According to B3PW91, INTh (space group P4/nmm, No. 129) has a computed minimum direct band gap of 4.143 eV. According to MACE-MPA-0 (machine-learned potential), Al5Cu4Ru (space group P4/mmm, No. 123) has a V/N of 13 Å^3/atom. At the DD-RSH-CAM level, ordered Cs0.4Na0.6H (space group C2/m, No. 12) shows a computed electronic band gap of 5.3 eV. According to r2SCAN meta-GGA, EuP2O4I (space group P4/mmm) (remark: without LO-TO splitting) has a highest-frequency Γ mode without LO–TO splitting of 507 cm^-1. According to HSE06 hybrid DFT, CuO2Rb5Te (space group P4/mmm, No. 123) has a lowest Γ-point phonon frequency excluding acoustic modes (imaginary reported as negative) of 44.62 cm^-1. According to LAK, GaLaNi4 (space group Cmmm, No. 65) has a N(E) within ~0.2 eV of EF of 0.457 states/eV per atom. According to SevenNet-0 (machine-learned potential), ordered Ta0.5Nb0.5Ru2Co (space group I4/mmm, No. 139) has a formation energy per atom of -0.1 eV atom⁻¹. At the HSE06 hybrid DFT level, AgAuBaF6 (space group C2, No. 5) (+6.75% [001]/[010] shear strain) (remark: doubtful: the k-points may have missed a band edge, or a crossing of bands) shows a computed electronic band gap of 2.7 eV. According to LAK, Ba2FeO6Sc (space group Fm-3m, No. 225) (remark: not the ground state; doubtful) has a hole conductivity effective mass (directional harmonic mean) of 1.364 m_0. According to r2SCAN+D3(BJ)-ATM, BaLaO5Ti2 (space group P4/mmm, No. 123) has a V/N of 13 Å^3/atom. According to r2SCAN meta-GGA, As2Er3S (space group P-3m1, No. 164) (same cell size and shape as Sc3As2S) (remark: doubtful: the cell isn't fully relaxed) has a N(E) within ~0.2 eV of EF of 1.047 states/eV per atom, a spin polarisation of the electronic states near the Fermi level of -84.36 % and a maximum spin magnetic moment on a single atom of 2.954 μB. According to r2SCAN meta-GGA, La4Se3SPo2 (space group Cm) has an aggregate compressional wave velocity VP of 3.501 km s⁻¹, an isotropic aggregate VS of 1.778 km s⁻¹ and a Debye temperature from elastic constants of 184.5 K. Measurements on unstrained CuGeO3 (Pmma) find an optical gap of 3.5 eV (roughly, at an unstated temperature, from the absorption edge). According to HSE03, orthorhombic CuGeO3 (space group Pmma, No. 51) (biaxial ε∥ = +1%, (001) plane) (remark: not the ground state) has a computed electronic band gap of 3.1 eV. Experimentally, InLiS2 (Pna21) has a thermal conductivity of 7.6 W/(m K) (along c, 300 K). According to r2SCAN meta-GGA, InLiS2 (space group R3m, No. 160) (remark: doubtful) has a lattice thermal conductivity in the c direction at room temperature of 4.587 W/m·K. According to PET-MAD-S 1.6+D3(BJ) (machine-learned potential), TlGaSSe (space group P63mc) (remark: without LO-TO splitting) has a highest-frequency Γ mode without LO–TO splitting of 292 cm^-1. At the r2SCAN meta-GGA level, C7Si4Ti3 (space group R3m, No. 160) shows a formation energy per atom of -0.3 eV atom⁻¹.